First-principles data

| Formula | Space group | System | Functional | Result | experiment |
|---|---|---|---|---|---|
| monoclinic Sc$_3$MoN$_4$ | No. 13 | - | r2SCAN | volumetric mass density 5.46 g cm⁻³; signed distance to the hull of all other phases (positive above) -9 meV/atom; cohesion energy 6.38 eV/atom | - |
| orthorhombic MgInCrO$_4$ | No. 74 | - | r2SCAN | volumetric mass density 5.23 g cm⁻³; signed distance to the hull of all other phases (positive above) 65 meV/atom; cohesion energy 5.05 eV/atom | - |
| orthorhombic Ca$_2$In$_3$Sn$_3$ | No. 47 | - | r2SCAN | E$_f$ -0.39 eV/atom | - |
| hexagonal Nb$_2$PtAl$_3$(10$\bar{1}$0) | No. 194 | - | r2SCAN | surface energy σ 2.09 J/m^2 | - |
| monoclinic CaBiO$_3$(110) | No. 14 | - | r²SCAN+rVV10 | surface energy σ 1.02 J/m^2 | - |
| LiMgPtAl | F-43m | - | PBEsol | modulus of elasticity in shear 51 GPa; modulus of elasticity 131 GPa | - |
| NdNi2In | Pmma | - | r2SCAN | E$_f$ -0.43 eV/atom | - |
| orthorhombic AlNbCl$_8$ | No. 63 | - | r²SCAN+rVV10 | volumetric mass density 2.52 g cm⁻³; signed distance to the hull of all other phases (positive above) 20 meV/atom; cohesion energy 3.77 eV/atom | - |
| monoclinic Cd$_2$Ru$_3$O$_8$ | No. 12 | - | r2SCAN | incompressibility 147 GPa | - |
| rhombohedral CaGe(BO$_3$)$_2$ | No. 148 | - | r2SCAN | depth of the hole polaron level 2.22 eV; STH binding energy 0.851 eV | - |
| trigonal ScHf$_{15}$Ti$_{16}$Al$_{16}$ | No. 164 | - | r2SCAN | incompressibility 111 GPa | - |
| tetragonal aluminum antimonate | No. 109 | - | TASK | calculated energy gap 2.95 eV | - |
| rhombohedral barium titanium oxide | - | - | HSE06 | calculated energy gap 3.98 eV | BaTiO3 (P4mm): band gap 3.55 eV (polycrystal, optical band gap) |
| Zr4SiAs | P4/mcc | (211) surface | r2SCAN | surface energy σ 1.90 J/m^2 | - |
| rock-salt cadmium telluride(311) | No. 225 | - | r²SCAN+rVV10 | surface energy σ 0.57 J/m^2 | - |
| orthorhombic Ba$_2$ZnSe$_3$(001) | No. 62 | - | r²SCAN+rVV10 | surface energy σ 0.56 J/m^2 | - |
| hexagonal BaAu$_3$Bi$_3$ | No. 176 | - | HSE06 with spin-orbit coupling | spin–orbit lowering of the HSE06 gap E$_g$ 0.00 eV | - |
| tetragonal MgBeTe$_2$ | No. 122 | - | a fit to the RPA's screening (on r²SCAN's bands) | inverse screening length 1.15 Å⁻¹ | - |
| CsCl-type ruthenium monosilicide | No. 221 | dilute Au impurity | r2SCAN | Au solution enthalpy 1.49 eV; solution energy of Au referenced to its chemical potential at saturation 1.49 eV; relaxation volume of the Au solute 6.9 Å³ | - |
| triclinic Ag$_2$InTe$_3$ | No. 2 | no spin | r²SCAN+rVV10 | volumetric mass density 6.30 g cm⁻³; cohesion energy 2.94 eV/atom | - |
| rhombohedral CdGaAl$_3$Sb$_4$Se(11$\bar{2}$6) | No. 160 | - | r²SCAN+rVV10 | surface energy σ 0.76 J/m^2 | - |
| monoclinic ZnRu$_{15}$C$_{64}$O$_{64}$ | No. 12 | - | r²SCAN+rVV10 | mean atomic volume 15.2 A^3/atom | - |
| tetragonal NpPt$_2$Zn$_4$ | No. 136 | - | r2SCAN | mean atomic volume 17.1 A^3/atom | - |
| cubic In$_3$AlP$_4$ | No. 215 | point defect $\mathrm{Si_{P}}$ | the study of a defect (r²SCAN, against HSE06's band edges) | E$_f$(defect) at E$_F$ = (E$_V$ + E$_C$)/2 for the most favorable chemical potentials 1.06 eV | - |